| Compound | Symmetry | System | Method | Remark | Calculated VBM–CBM gap [eV] | experimental value |
|---|---|---|---|---|---|---|
| 1T-HfS2 | P-3m1 | +0.8% biaxial strain in the (0001) plane | HSE06@PBE | - | 1.8 | unstrained HfS2 (P-3m1): band gap 1.96 eV |
| TeMoO6 | - | sheet | r2SCAN+SOC | - | 0.4 | - |
| HfGe2SiO8 | P2 | - | SCAN | - | 3.3 | - |
| ZrHf2GeO8 | P2 | - | PBE+U | - | 3.7 | - |
| beta-tin-type InSb | - | (001)-plane biaxial strain: -0.5% | r²SCAN | - | 0.0 | unstrained InSb (zinc blende, F-43m): band gap 0.23 eV (literature experimental data extrapolated to 0 K) |
| Y | P63/mmc | P = 6 GPa | AM05+SOC | - | 0.0 | Y (phase not stated) at ambient pressure: band gap 0 eV (metallic, no gap) |
| NbScCa2O6 | P4/mmm | cell parameters taken from Pb2ScNbO6 | PBE0 | - | 3.3 | - |
| Hg6S5Se | P3m1 | cell parameters taken from Cd6S5Se | HSE06 | - | 0.2 | - |
| t-ZrO2 | - | - | GW (G0W0 from PBE) | - | 5.5 | band gap 5.8 eV (tetragonal) |
| Pb2SSe | R-3m | +1.5% biaxial strain in the (0001) plane | HSE06 | - | 0.6 | unstrained PbS0.5Se0.5 (alloy, Fm-3m): band gap 0.33 eV (300 K) |
| WMoSeTe3 | P3m1 | -1.2% biaxial strain in the (0001) plane | PBE0@PBE | - | 1.7 | - |
| ordered Hf0.75Zr0.25N | Imm2 | +1% [010] uniaxial strain | GGA-PBE | - | 0.0 | - |
| BiBr | C2/m | cell parameters taken from BiI | r2SCAN0 | - | 1.9 | - |
| HfGeSi2O8 | I-4m2 | - | HSE06 | - | 3.2 | - |
| WTiSi | P3m1 | - | GGA-PBE | - | 0.0 | - |
| Li2O | Pn-3m | - | HSE06 | - | 4.2 | Li2O (Fm-3m): band gap 8.0 eV |
| GaIn2BAs4 | I-4 | - | rev-vdW-DF2 | doubtful: the gap is so narrow that the bands may be crossed or inverted | 0.1 | - |
| CoPdNi2 | Pmm2 | - | TPSS | - | 0.0 | - |
| Cd3MgS2Se2 | P3m1 | - | LDA | - | 0.9 | - |
| Ca2MgCdN2I2 | Cmm2 | - | WC | - | 0.6 | - |
| GeF2 | P212121 | +1.5% [001] uniaxial strain | HSE06@PBE | - | 5.2 | - |
| rutile MgF2 | P42/mnm | P = 5 GPa | GW (G0W0 from PBE) | - | 11.8 | MgF2 (P42/mnm) at ambient pressure: band gap 12.2 eV |
| ordered Sn0.5Ge0.5Pb2 | P3m1 | P = 0.5 GPa | r²SCAN | - | 0.0 | - |
| ordered W0.5Mo0.5 | P2/m | (001)-plane biaxial strain: +1% | GGA-PBEsol | - | 0.0 | - |
| SnPbI6 | - | two-dimensional crystal, biaxial in-plane strain ε = +2.4% | HSE06+D3(BJ) | - | 1.8 | - |
| InTl | Fd-3m | - | r2SCAN+rVV10 | - | 0.0 | InTl (phase not stated): band gap 0 eV (a metal, no gap) |
| GaY2BN4 | P3m1 | - | PBE0@PBE | - | 2.5 | - |
| Al3InB2N6 | P3m1 | cell parameters taken from GaAl3B2N6 | r²SCAN | - | 1.5 | - |
| AlAg | Cmmm | P = 5 GPa | r2SCAN+D3(BJ) | - | 0.0 | - |
| Ti4N4Cl3Br | - | two-dimensional crystal | HSE06 | - | 1.5 | - |
| Hg2Mn6CN | P4/mmm | - | LDA | - | 0.0 | - |
| Li9Sn4 | P63/mmc | +1.6% biaxial strain in the (0001) plane | GGA-PBE | - | 0.0 | - |